[r2SCAN meta-GGA] InGa2Al3Te6, Zn substituting for Ga in a sheet, 1 in 6 (remark: doubtful): valence band maximum below the vacuum level = 5.05 eV
[GGA-PBEsol] GaSb (I-4m2), (100) facet, thickness t = 13.9 Å: D(E) averaged from about 0.2 eV below to about 0.2 eV above E_F = 0.440 states/eV per atom
[GGA-PBEsol] α-NaVO3, (001) facet, thickness t = 11.1 Å: valence band maximum below the vacuum level = 6.85 eV
[GGA-PBE] cubic BAs (F-43m), (110) facet, thickness t = 15.3 Å: valence band maximum below the vacuum level = 5.09 eV
[GGA-PBE] GeSi11 (P3m1), Mg_{Si} defect (site 9 of 11), on 1 of 44 sublattice sites: cell length a = 3.874 Å, c-axis lattice parameter = 19.38 Å, average distance from the dopant site to its 4 nearest neighbors = 2.567 Å, ΔV/V (per-atom volumes) = 1.062 %
[DFT-LDA] C54 TiSi2 (Fddd), (001) surface, 6.4 Å film: D(E) averaged from about 0.2 eV below to about 0.2 eV above E_F = 0.935 states/eV per atom
[GGA-PBE] zinc-blende SiC, (110) facet, d_slab = 4.6 Å, hydrogen termination: surface formation energy with respect to the bulk and H2 molecules = -0.095 J m-2
[PBE+D3(BJ)] TaNbMo2O11 (R3m), two-dimensional (2D) nanosheet, 1L: E_form = -2.30 eV per atom
[DFT-LDA] K2Se3 (Cmc21): mean atomic volume = 27.0 Å³/atom; vs experiment: volume 30.89 Å³/atom (diffraction)
[optB88-vdW] WMoSe3Te (Pmc21): computed E_gap = 0.87 eV
[LAK] SnGeSe2S2, two-dimensional (2D) nanosheet: computed E_gap = 0.92 eV
[optB88-vdW] WC-type NbN: D(E) averaged from about 0.2 eV below to about 0.2 eV above E_F = 0.121 states/eV per atom
[SevenNet-l3i5 (machine-learned potential)] HfTiN2 (Pmmn): mean atomic volume = 10.7 Å³/atom
[PW91] Pt4Pd (C2/m): D(E) averaged from about 0.2 eV below to about 0.2 eV above E_F = 1.824 states/eV per atom
[GGA-PBEsol] β-BaZn2As2 (I4/mmm), Zn_{As} (q = 0) defect, 25-atom supercell, elemental reference states: defect formation energy = 2.17 eV
[revPBE] SrAl4O7 (C2/c), V_{Al} (q = 0) defect (site 2 of 2), 24-atom supercell, elemental reference states (remark: doubtful: it includes the strain energy of another functional's geometry): defect formation energy = 12.17 eV